{"compound": "InAu3O2", "space_group": "Pmma", "method": "optB88-vdW", "remark": "doubtful: it relaxed to a cell whose proportions differ from the given one's by over 8%", "formation energy per atom [eV per atom]": -0.16}
{"compound": "tetragonal cadmium tin oxide (CdSn3O4)", "space_group": "P4mm", "system": "constrained to the MgSn3O4 lattice", "method": "optB88-vdW", "hole effective mass mh* harmonically averaged over directions [m_e]": 0.896}
{"compound": "orthorhombic cobalt hafnium zirconium silicide (Co4HfZrSi4)", "space_group": "Cmmm", "method": "PET-OMat-S (machine-learned potential)", "lowest Γ-point phonon frequency excluding acoustic modes (imaginary reported as negative) [1/cm]": 98.46}
{"compound": "trigonal Pd-Au-In compound PdAu2In", "space_group": "P3m1", "system": "P = 8 GPa", "method": "PBE", "mean atomic volume [Å3/atom]": 17.5}
{"compound": "L12 FePt3", "space_group": "Pm-3m", "method": "CHGNet 0.3.0 (machine-learned potential)", "remark": "not the ground state", "lowest Γ-point phonon frequency excluding acoustic modes (imaginary reported as negative) [1/cm]": 75.12}
{"compound": "Cd2VO4", "space_group": "P4322", "method": "PBE+U", "formation energy per atom [eV per atom]": -1.85}
{"compound": "Li4TaBiNb2O12", "space_group": "R3", "system": "-1.5% uniaxial strain along [0001]", "method": "SevenNet-l3i5 (machine-learned potential)", "mean atomic volume [Å3/atom]": 11.2}
{"compound": "bcc lithium", "method": "r2SCAN", "density of electronic states g(E) within roughly 0.2 eV on either side of the Fermi level [states/eV per atom]": 0.437, "Fermi velocity averaged over the Fermi surface [10⁵ m/s]": 9.330}
{"compound": "cubic potassium niobate", "system": "+1.2% [111] uniaxial strain", "observed": "unstrained KNbO3 (cubic, Pm-3m): highest zone-centre phonon 826 cm⁻¹ (710 K, LO3 mode, IR reflectance)", "method": "PET-MAD-S 1.6 (machine-learned potential)", "remark": "without LO-TO splitting", "maximum zone-center phonon frequency (no LO-TO splitting) [1/cm]": 451}
{"compound": "cubic aluminum nitride (AlN)", "space_group": "Fm-3m", "observed": "AlN (P63mc): transverse speed of sound 6.27 km/s (ceramic, hot pressed, 1% porosity); AlN (wurtzite, P63mc): Debye temperature 1150 K", "method": "PW91", "polycrystalline transverse sound velocity [km/s]": 7.304, "Debye temperature from elastic wave velocities [K]": 1176}
{"compound": "cubic perovskite barium titanate", "system": "-1.2% isotropic strain within the (001) plane", "observed": "unstrained BaTiO3 (Pm-3m): volume 13.14 Å³/atom (298 K, diffraction)", "method": "rigid-ion Morse (force field)", "mean atomic volume [Å3/atom]": 12.7}
{"compound": "hexagonal iron germanide", "system": "ferromagnetic", "method": "LDA", "formation energy per atom [eV per atom]": -0.15}
{"compound": "PdNiGeSi", "space_group": "P21/m", "system": "+4.5% biaxial strain in the (001) plane", "method": "PBE", "density of electronic states g(E) within roughly 0.2 eV on either side of the Fermi level [states/eV per atom]": 0.339, "strain energy [meV atom⁻¹]": 30.09, "average in-plane stress (tensile positive) [GPa]": 6.717}
{"compound": "GeHf2N4", "space_group": "P21/m", "method": "LDA", "formation energy per atom [eV per atom]": -1.23}
{"compound": "MoSSe", "system": "sheet, uniaxially strained in-plane by +1%, normal to a shortest lattice vector", "method": "GFN1-xTB (tight binding)", "strain energy [meV atom⁻¹]": 0.744, "uniaxial stress (tension positive) [N/m]": 0.736}
{"compound": "trigonal Cd6SSe5", "space_group": "P3m1", "method": "PBEsol", "calculated bandgap [eV]": 0.55}
{"compound": "B2 NiZn", "observed": "volume 12.30 Å³/atom (diffraction)", "method": "PBE", "mean atomic volume [Å3/atom]": 12.1}
{"compound": "SrTiO3", "space_group": "R3m", "observed": "SrTiO3 (Pm-3m): density 5.13 g/cm³ (synthetic)", "method": "PBEsol", "density [g/cc]": 5.144, "mean nearest-neighbor separation [Å]": 2.071, "unit cell dimension a [Å]": 5.511, "c lattice constant [Å]": 6.755, "avg. NN distance at the Sr site (12 neighbors) [Å]": 2.757}
{"compound": "cubic GeSiO4", "space_group": "F-43m", "method": "HSE06@PBE", "calculated bandgap [eV]": 6.23}
{"compound": "PbF4", "system": "sheet", "method": "PBE0", "ionization potential [eV]": 12.39}
{"compound": "Ta2NbC3", "space_group": "P-3m1", "system": "at 6 GPa", "method": "PBE", "unit cell dimension a [Å]": 3.149, "c lattice constant [Å]": 7.711, "density [g/cc]": 12.31, "mean nearest-neighbor separation [Å]": 2.220, "min. Nb–1NN distance [Å]": 2.235, "largest Nb–ligand distance in the first coordination shell [Å]": 2.235}
{"compound": "cubic cesium potassium manganese fluoride (CsKMnF6)", "space_group": "F-43m", "method": "PBE+U", "mean atomic volume [Å3/atom]": 18.6}
{"compound": "cubic BYNO (Ba2YNbO6)", "space_group": "Fm-3m", "system": "-3% [111] uniaxial strain", "method": "PBEsol", "lowest Γ-point phonon frequency excluding acoustic modes (imaginary reported as negative) [1/cm]": -115.2}
{"compound": "tetragonal YMn2Ge2C", "space_group": "P4/mmm", "method": "PBE", "density of electronic states g(E) within roughly 0.2 eV on either side of the Fermi level [states/eV per atom]": 0.629, "spin polarization ratio near the Fermi energy [%]": -21.10, "largest single-site spin moment (m_max) [Bohr magnetons]": 0.665}
{"compound": "monoclinic hafnium niobium titanium carbide (Hf2NbTi3C6)", "space_group": "C2/m", "method": "PBEsol", "calculated bandgap [eV]": 0.00}
{"compound": "TaSiC2", "space_group": "P3m1", "system": "+1% biaxial strain in the (0001) plane", "method": "PBE", "density of electronic states g(E) within roughly 0.4 eV on either side of the Fermi level [states/eV per atom]": 0.287}
{"compound": "monoclinic potassium tantalum niobium oxide (K2TaNbO6)", "space_group": "Pm", "system": "-2.25% isotropic strain within the (001) plane", "method": "PBEsol", "calculated minimum direct band gap [eV]": 2.508}
{"compound": "tetragonal zirconium hafnium oxide (Zr2HfO6)", "space_group": "I4/mmm", "system": "P = 1.5 GPa", "method": "PET-OMat-S (machine-learned potential)", "mean atomic volume [Å3/atom]": 11.0}
{"compound": "ε-indium monoselenide", "system": "+1.5% isotropic strain within the (0001) plane", "method": "PBE+D3(BJ)", "mean atomic volume [Å3/atom]": 29.6}
{"compound": "tetragonal Cs2Pb2Cl3Br3", "space_group": "P-4m2", "system": "P = 4 GPa", "method": "PBEsol", "electron band mass [m_e]": 0.27}
{"compound": "Sr2ZrHfO6", "space_group": "Pmm2", "method": "WC", "remark": "doubtful: it includes the strain energy of another functional's geometry", "formation energy per atom [eV per atom]": -3.50}
{"compound": "orthorhombic scandium indium nitride (ScIn2N3)", "space_group": "Cmc21", "system": "+0.5% [001] uniaxial strain", "method": "HSE06", "calculated bandgap [eV]": 2.54}